DFT results

Formula	Space group	System	Functional	Remark	Result	observed
CoIn2MnO6	P21/c	-	PBE+U	-	lattice constant a 5.179 Å; lattice constant b 5.388 Å; lattice constant c 9.407 Å; β of the conventional cell 122.8 °	-
tetragonal As2 Ga1 Sb1	#115	-	PET-MAD-S 1.6 (machine-learned potential)	-	lowest optical phonon at the zone centre (negative if imaginary) 47.11 cm⁻¹	-
Na3PtO2	P42/mnm	-	MACE-MPA-0 (machine-learned potential)	-	volume 16.7 Å³/atom	-
tetragonal Fe	#139	-	DFT (PBE)	-	volume 10.8 Å³/atom	Fe (Im-3m): volume 11.64 Å³/atom (10 K, diffraction)
trigonal ordered W0.5Mo0.5N	#164	-0.5% uniaxial deformation along [0001]	optB88-vdW	-	volume 10.2 Å³/atom	-
ScP	P63/mmc	-	MACE-MPA-0 (machine-learned potential)	-	lowest optical phonon at the zone centre (negative if imaginary) 116.8 cm⁻¹	-
monoclinic ordered SiS0.5Se1.5	#5	-	DFT (PBEsol)	-	hole mass (harmonic mean over directions) 0.914 m_e	-
HfO2	P42/nmc	-1.2% biaxial strain in the (100) plane	DFT (PBEsol)	without LO-TO splitting	highest zone-center phonon 682 cm-1	unstrained HfO2 (P21/c): highest zone-centre phonon 773 cm⁻¹ (Raman scattering)
matlockite-type BaFI	P4/nmm	+1.6% uniaxial strain along [100], other dimensions held	PBE+D3	doubtful	hole mass (harmonic mean over directions) 0.930 m_e	-
LiAu3	I4/mmm	-	DFT (PBEsol)	-	volume 16.3 Å³/atom	LiAu3 (Pm-3m): volume 15.68 Å³/atom (diffraction)
trigonal Al4 S1 Se1 Te2	#156	-3% (0001) biaxial strain	B3PW91	-	calculated band gap 1.53 eV	-
orthorhombic C3 O8 Sn1	#65	-	DFT (PBEsol)	-	formation energy 0.11 eV/atom	-
cuprite Cu2O	-	-3% uniaxial deformation along [111]	PBE+U	-	lowest optical phonon at the zone centre (negative if imaginary) 54.71 cm⁻¹	-
rock-salt LaS	Fm-3m	-1% biaxial strain in the (001) plane	DFT (PBE)	-	calculated band gap 0.00 eV	unstrained LaS (Fm-3m): band gap 0 eV (a metal, no gap)
orthorhombic Al1 Li1 S2	#47	-	PET-OMAD-S (machine-learned potential)	-	lowest optical phonon at the zone centre (negative if imaginary) -87.16 cm⁻¹	-
cubic Al4 N1 P3	#215	-	DFT (PBE)	-	formation energy -0.65 eV/atom	-
Na2Nb3S6	R32	+2% uniaxial strain along [0001], other dimensions held	DFT (PBEsol)	doubtful	density of states within about 0.4 eV of the Fermi level 0.303 states/eV per atom	-
rhombohedral Co4 Fe3	#166	-	DFT-LDA	-	volume 9.6 Å³/atom	-
B2 CoAl	Pm-3m	-	DFT (PBEsol)	-	density 6.340 g/cm³; mean distance to the nearest neighbour 2.445 Å; lattice constant a 2.823 Å; mean distance from the Al site to its 8 nearest neighbours 2.445 Å	density 6.04 g/cm³ (given as specific gravity), a = 2.854 Å (β)
orthorhombic Mo2 Nb1 Si4 Ta1	#47	-	DFT (PBE)	-	density of states within about 0.2 eV of the Fermi level 0.592 states/eV per atom	-
FeN	Fm-3m	-	r2SCAN meta-GGA	not the ground state	calculated band gap 0.00 eV	-
hexagonal Br1 Co2 P1	#187	-	rev-vdW-DF2	-	magnetic moment 0.41 μB/atom	-
rhombohedral ordered Sc0.75In0.25N	#166	-	r²SCAN+D3(BJ)	doubtful: it includes the strain energy of another functional's geometry	formation energy -1.69 eV/atom	-
rhombohedral C5 Nb2 V2 W1	#166	-1% (0001) biaxial strain	DFT (PBE)	-	density of states within about 0.2 eV of the Fermi level 0.499 states/eV per atom	-